Mg2CoV2O8 [Cmce] by r²SCAN+U -> frequency of the highest phonon mode 954 cm^-1, highest LO phonon frequency at Γ 948 cm^-1, average phonon frequency ⟨ω⟩ 407 cm^-1, Debye temp. (from avg. phonon frequency) 782 K, largest phonon band gap 154 cm^-1, phonon zero-point energy EZP 75.8 meV atom⁻¹
stannite Cu2CdSnSe4 by r2SCAN (remark: may be too low, without LO-TO splitting) -> frequency of the highest phonon mode 237 cm^-1
Br1 H1 K2 O1 [P2_1/m] by r2SCAN -> frequency of the highest phonon mode 3764 cm^-1, highest LO phonon frequency at Γ 3764 cm^-1, average phonon frequency ⟨ω⟩ 431 cm^-1, Debye temp. (from avg. phonon frequency) 826 K, largest phonon band gap 3161 cm^-1, phonon zero-point energy EZP 80.1 meV atom⁻¹
Al1 O6 V3 [C2] by r²SCAN+U (remark: has imaginary modes; may be too low, without LO-TO splitting) -> frequency of the highest phonon mode 751 cm^-1
Be1 S2 Zn1 [Cm] by r2SCAN -> frequency of the highest phonon mode 607 cm^-1, highest LO phonon frequency at Γ 607 cm^-1, average phonon frequency ⟨ω⟩ 302 cm^-1, Debye temp. (from avg. phonon frequency) 580 K, largest phonon band gap 78 cm^-1, phonon zero-point energy EZP 56.2 meV atom⁻¹
Ba1 Cd1 F1 P1 [P4/nmm] by r2SCAN -> frequency of the highest phonon mode 338 cm^-1, highest LO phonon frequency at Γ 338 cm^-1, average phonon frequency ⟨ω⟩ 159 cm^-1, Debye temp. (from avg. phonon frequency) 304 K, largest phonon band gap 33 cm^-1, phonon zero-point energy EZP 29.5 meV atom⁻¹
F6 Fe2 Zn1 [P4_2/mnm] by r²SCAN+U -> frequency of the highest phonon mode 525 cm^-1, highest LO phonon frequency at Γ 524 cm^-1, average phonon frequency ⟨ω⟩ 258 cm^-1, Debye temp. (from avg. phonon frequency) 494 K, largest phonon band gap 0 cm^-1, phonon zero-point energy EZP 47.9 meV atom⁻¹
Ag2 Al1 In1 Te4 [I-4] by r²SCAN+rVV10 -> frequency of the highest phonon mode 317 cm^-1, highest LO phonon frequency at Γ 314 cm^-1, average phonon frequency ⟨ω⟩ 123 cm^-1, Debye temp. (from avg. phonon frequency) 236 K, largest phonon band gap 114 cm^-1, phonon zero-point energy EZP 22.9 meV atom⁻¹
KLiSe [P4/nmm] by r2SCAN -> frequency of the highest phonon mode 388 cm^-1, highest LO phonon frequency at Γ 388 cm^-1, average phonon frequency ⟨ω⟩ 177 cm^-1, Debye temp. (from avg. phonon frequency) 339 K, largest phonon band gap 93 cm^-1, phonon zero-point energy EZP 32.9 meV atom⁻¹
Al2 Co1 O4 [Fd-3m] by r²SCAN+U -> frequency of the highest phonon mode 813 cm^-1, highest LO phonon frequency at Γ 808 cm^-1, average phonon frequency ⟨ω⟩ 451 cm^-1, Debye temp. (from avg. phonon frequency) 865 K, largest phonon band gap 0 cm^-1, phonon zero-point energy EZP 83.9 meV atom⁻¹
LaTeO4F [C2/m] by r2SCAN -> frequency of the highest phonon mode 903 cm^-1, highest LO phonon frequency at Γ 903 cm^-1, average phonon frequency ⟨ω⟩ 312 cm^-1, Debye temp. (from avg. phonon frequency) 599 K, largest phonon band gap 303 cm^-1, phonon zero-point energy EZP 58.1 meV atom⁻¹
Ag1 Cr4 Cu1 Se8 [F-43m] by r2SCAN -> frequency of the highest phonon mode 270 cm^-1, average phonon frequency ⟨ω⟩ 163 cm^-1, Debye temp. (from avg. phonon frequency) 313 K, largest phonon band gap 0 cm^-1, phonon zero-point energy EZP 30.3 meV atom⁻¹, gravimetric heat capacity at constant volume (298 K) 0.326 kJ/(kg K)
rutile ZnF2 by r2SCAN -> frequency of the highest phonon mode 523 cm^-1, average phonon frequency ⟨ω⟩ 256 cm^-1, Debye temp. (from avg. phonon frequency) 491 K, largest phonon band gap 0 cm^-1, phonon zero-point energy EZP 47.6 meV atom⁻¹, gravimetric heat capacity at constant volume (298 K) 0.626 kJ/(kg K) [experimental value: Debye temperature = 280 K (rutile, powder, effective value, low temperature, Mössbauer and specific heat)]
alpha-cristobalite SiO2 by r2SCAN -> frequency of the highest phonon mode 1246 cm^-1, highest LO phonon frequency at Γ 1246 cm^-1, average phonon frequency ⟨ω⟩ 566 cm^-1, Debye temp. (from avg. phonon frequency) 1085 K, largest phonon band gap 251 cm^-1, phonon zero-point energy EZP 105.2 meV atom⁻¹ [experimental value: Debye temperature = 475 K (cristobalite, low-temperature limit)]
BaY2Te4 [Pnma] by r²SCAN+rVV10 -> frequency of the highest phonon mode 202 cm^-1, highest LO phonon frequency at Γ 202 cm^-1, average phonon frequency ⟨ω⟩ 103 cm^-1, Debye temp. (from avg. phonon frequency) 198 K, largest phonon band gap 0 cm^-1, phonon zero-point energy EZP 19.2 meV atom⁻¹
AgAuF2 [R-3m] by r2SCAN (remark: has imaginary modes; may be too low, without LO-TO splitting) -> frequency of the highest phonon mode 502 cm^-1
As4 Cd1 Sn2 Zn1 [I-4] by r²SCAN+rVV10 (remark: may be too low, without LO-TO splitting) -> frequency of the highest phonon mode 236 cm^-1
MgScGaO4 [Imma] by r2SCAN -> frequency of the highest phonon mode 742 cm^-1, highest LO phonon frequency at Γ 742 cm^-1, average phonon frequency ⟨ω⟩ 389 cm^-1, Debye temp. (from avg. phonon frequency) 746 K, largest phonon band gap 0 cm^-1, phonon zero-point energy EZP 72.3 meV atom⁻¹
ordered Sc1.5Al0.5N [P6_3/mmc] by r2SCAN -> frequency of the highest phonon mode 580 cm^-1, average phonon frequency ⟨ω⟩ 323 cm^-1, Debye temp. (from avg. phonon frequency) 619 K, largest phonon band gap 23 cm^-1, phonon zero-point energy EZP 60.1 meV atom⁻¹, gravimetric heat capacity at constant volume (298 K) 0.635 kJ/(kg K)
Sr4SbAsO [I4mm] by r²SCAN+rVV10 -> frequency of the highest phonon mode 424 cm^-1, highest LO phonon frequency at Γ 369 cm^-1, average phonon frequency ⟨ω⟩ 141 cm^-1, Debye temp. (from avg. phonon frequency) 271 K, largest phonon band gap 22 cm^-1, phonon zero-point energy EZP 26.3 meV atom⁻¹
Ca3 O6 Ta1 [R-3] by r2SCAN (remark: has imaginary modes; may be too low, without LO-TO splitting) -> frequency of the highest phonon mode 742 cm^-1
Cs2KCoF6 [Immm] by r²SCAN+U -> frequency of the highest phonon mode 526 cm^-1, highest LO phonon frequency at Γ 526 cm^-1, average phonon frequency ⟨ω⟩ 198 cm^-1, Debye temp. (from avg. phonon frequency) 379 K, largest phonon band gap 65 cm^-1, phonon zero-point energy EZP 36.8 meV atom⁻¹
Ca3Al2N4 [Pnna] by r2SCAN -> frequency of the highest phonon mode 797 cm^-1, highest LO phonon frequency at Γ 797 cm^-1, average phonon frequency ⟨ω⟩ 379 cm^-1, Debye temp. (from avg. phonon frequency) 727 K, largest phonon band gap 0 cm^-1, phonon zero-point energy EZP 70.5 meV atom⁻¹
AgGaSnSe4 [I-4] by r²SCAN+rVV10 -> frequency of the highest phonon mode 261 cm^-1, highest LO phonon frequency at Γ 261 cm^-1, average phonon frequency ⟨ω⟩ 139 cm^-1, Debye temp. (from avg. phonon frequency) 267 K, largest phonon band gap 13 cm^-1, phonon zero-point energy EZP 25.9 meV atom⁻¹
hexagonal FeGe [P6/mmm] by r2SCAN -> frequency of the highest phonon mode 326 cm^-1, average phonon frequency ⟨ω⟩ 189 cm^-1, Debye temp. (from avg. phonon frequency) 362 K, largest phonon band gap 0 cm^-1, phonon zero-point energy EZP 35.1 meV atom⁻¹, gravimetric heat capacity at constant volume (298 K) 0.360 kJ/(kg K) [experimental value: FeGe (cubic B20, P213): Debye temperature = 390 K (single crystal, calorimetric, low-temperature specific heat)]
As2 Ba1 Ge2 [P4_2mc] by r²SCAN+rVV10 -> frequency of the highest phonon mode 278 cm^-1, average phonon frequency ⟨ω⟩ 147 cm^-1, Debye temp. (from avg. phonon frequency) 282 K, largest phonon band gap 15 cm^-1, phonon zero-point energy EZP 27.4 meV atom⁻¹, gravimetric heat capacity at constant volume (298 K) 0.274 kJ/(kg K)
Br4 Cs1 Tl1 [P2_12_12_1] by r²SCAN+rVV10 -> frequency of the highest phonon mode 210 cm^-1, highest LO phonon frequency at Γ 210 cm^-1, average phonon frequency ⟨ω⟩ 82 cm^-1, Debye temp. (from avg. phonon frequency) 158 K, largest phonon band gap 78 cm^-1, phonon zero-point energy EZP 15.3 meV atom⁻¹
cotunnite-type CaH2 [Pnma] by r2SCAN -> frequency of the highest phonon mode 1204 cm^-1, highest LO phonon frequency at Γ 1204 cm^-1, average phonon frequency ⟨ω⟩ 648 cm^-1, Debye temp. (from avg. phonon frequency) 1242 K, largest phonon band gap 319 cm^-1, phonon zero-point energy EZP 120.4 meV atom⁻¹
B4 O7 Sn1 [Pmn2_1] by r2SCAN -> frequency of the highest phonon mode 1335 cm^-1, average phonon frequency ⟨ω⟩ 633 cm^-1, Debye temp. (from avg. phonon frequency) 1214 K, largest phonon band gap 0 cm^-1, phonon zero-point energy EZP 117.6 meV atom⁻¹, gravimetric heat capacity at constant volume (298 K) 0.566 kJ/(kg K)
beta-K2Te2 by r²SCAN+rVV10 -> frequency of the highest phonon mode 176 cm^-1, average phonon frequency ⟨ω⟩ 91 cm^-1, Debye temp. (from avg. phonon frequency) 174 K, largest phonon band gap 24 cm^-1, phonon zero-point energy EZP 16.9 meV atom⁻¹, gravimetric heat capacity at constant volume (298 K) 0.293 kJ/(kg K)
β-VO(SO4) by r²SCAN+U -> frequency of the highest phonon mode 1246 cm^-1, highest LO phonon frequency at Γ 1246 cm^-1, average phonon frequency ⟨ω⟩ 512 cm^-1, Debye temp. (from avg. phonon frequency) 982 K, largest phonon band gap 194 cm^-1, phonon zero-point energy EZP 95.2 meV atom⁻¹
inverse spinel CuCo2O4 [Imma] by r²SCAN+U (remark: may be too low, without LO-TO splitting) -> frequency of the highest phonon mode 669 cm^-1